Simulation summary

- Co3 Pd1 (space group Imm2), AFM, alternating (100) planes: GGA-PBE density 9.566 g/cm³, mean distance to the nearest neighbour 2.507 Å
- Mg3NiC4 (space group Immm): PET-OMat-S (machine-learned potential) shear modulus (Hill average) 73.05 GPa, Young's modulus (Hill average) 182.3 GPa, Poisson's ratio (Hill average) 0.248, longitudinal speed of sound in a polycrystal 7.933 km/s, transverse speed of sound in a polycrystal 4.595 km/s, elastic Debye temperature 687.3 K
- K2RbSbCl6 (space group Fm-3m): LAK formation energy -1.70 eV/atom
- monoclinic BaBiO<sub>3</sub> (space group C2/m), uniaxial strain ∥ [010]: +0.5%: r²SCAN energy relative to the unstrained cell 0.186 meV/atom, uniaxial stress, positive in tension 0.732 GPa
- Ge1 Mg1 N4 Pb2 (space group Ama2): PET-OMat-S (machine-learned potential) transverse speed of sound in a polycrystal 1.971 km/s, elastic Debye temperature 263.3 K
- ZrTaNb2N4 (space group R-3m), at 4 GPa: PET-OMat-S (machine-learned potential) volume 11.1 Å³/atom
- Ge2SSe, sheet, +0.5% uniaxial strain in its plane, at right angles to a shortest lattice vector: HSE06@PBE electron affinity 3.03 eV
- Ga1 O3 Sc1 (space group R3): r²SCANh theoretical smallest direct gap 5.594 eV
- Co2 Fe3 Pd5 (space group C2/m): EAM (force field) lowest optical phonon at the zone centre (negative if imaginary) 74.00 cm⁻¹
- cubic perovskite CsCdF3 (space group Pm-3m), +2% biaxial strain in the (111) plane: r²SCAN (remark: doubtful) hole mass (harmonic mean over directions) 1.114 m_e
- In3 Mg1 (space group Pm-3m): WC density of states within about 0.2 eV of the Fermi level 0.392 states/eV per atom, mean Fermi velocity 12.71 10⁵ m/s
- hcp Zr: GGA-PBE volume 23.4 Å³/atom [lab value: volume = 23.28 Å³/atom (diffraction)]
- InBN2 (space group P3m1): GGA-PBEsol theoretical band gap 0.37 eV
- Ag1 B1 F4 (space group Cmcm): PBEsol+U volume 13.2 Å³/atom [lab value: Ag1 B1 F4 (Pnma): volume = 12.09 Å³/atom (diffraction)]
- SnPb2Si3Ge6 (space group P31m), -2.4% biaxial strain in the (0001) plane: r²SCAN volume 24.8 Å³/atom
- Mo1 S2 Se2 W1 (space group Pm), biaxially strained by -1.5% in the (001) plane: GFN1-xTB (tight binding) (remark: doubtful: it relaxed to a cell whose proportions differ from the given one's by over 8%) hole mass (harmonic mean over directions) 0.912 m_e, energy relative to the unstrained cell 5.006 meV/atom, mean in-plane stress, positive in tension -3.083 GPa
- Al2 La1 Lu1 O6 (space group P4/mmm): GGA-PBE lattice constant a 5.304 Å, lattice constant c 3.733 Å, density 7.336 g/cm³, mean distance to the nearest neighbour 2.023 Å, shortest distance from La to its first shell of neighbours 2.652 Å, longest distance from La to its first shell of neighbours 2.680 Å
- Pb1 Te1 (space group Fm-3m), at 4 GPa: LDA volume 30.1 Å³/atom [lab value: Pb1 Te1 (Fm-3m) at ambient pressure: volume = 33.36 Å³/atom (120 K, diffraction)]
- Ru4Ge3Sn (space group R3), +0.8% biaxial strain in the (0001) plane: GGA-PBE energy relative to the unstrained cell 1.933 meV/atom, mean in-plane stress, positive in tension 2.495 GPa
- Ag4 Fe3 Pd3 Pt2 (space group P2/m): GGA-PBEsol (remark: not the ground state) mean distance from the Ag site to its 12 nearest neighbours 2.760 Å
- Au2 In5 (space group I4/mmm), at 8 GPa: vdW-DF-cx (remark: doubtful) density of states within about 0.2 eV of the Fermi level 0.376 states/eV per atom
- Ge1 Mg1 O6 Ti2 (space group R3): LDA theoretical band gap 1.70 eV
- Mo3 S8 W1 (space group P-6m2), biaxially strained by +2% in the (0001) plane: PBE+D3(BJ) (remark: without LO-TO splitting) highest zone-center phonon 459 cm-1
- BaSrHf2Ag4Bi4 (space group R3m): PET-OMat-S (machine-learned potential) volume 29.8 Å³/atom
- Ga3 O6 Sc1 (space group P-3m1), in the ScIn<sub>3</sub>O<sub>6</sub> lattice: GGA-PBEsol mean distance to the nearest neighbour 2.091 Å, mean distance from the Ga site to its first shell of neighbours 2.120 Å
- ZrCrCu6 (space group Pmm2): GGA-PBE (remark: doubtful) magnetic moment 0.40 μB/atom
- Nb1 Si4 Ti1 Zr2 (space group Pmm2): PET-OMat-S (machine-learned potential) volume 16.8 Å³/atom
- CoPt3Ni2 (space group P2/m): r²SCAN magnetic moment 0.82 μB/atom
- Sr2RuSnO6 (space group I4/m): optB88-vdW magnetic moment 0.20 μB/atom
- CuInSe2 (space group I41/amd): GGA-PBEsol formation energy -0.25 eV/atom [lab value: CuInSe2 (I-42d): formation enthalpy = -200 kJ/mol]
- Si3 Sn1 (space group P-4m2), biaxially strained by -1.6% in the (001) plane: GGA-PBE lowest optical phonon at the zone centre (negative if imaginary) 94.57 cm⁻¹
- Hf3 Sb2 W3 (space group R32): r²SCAN formation energy 0.02 eV/atom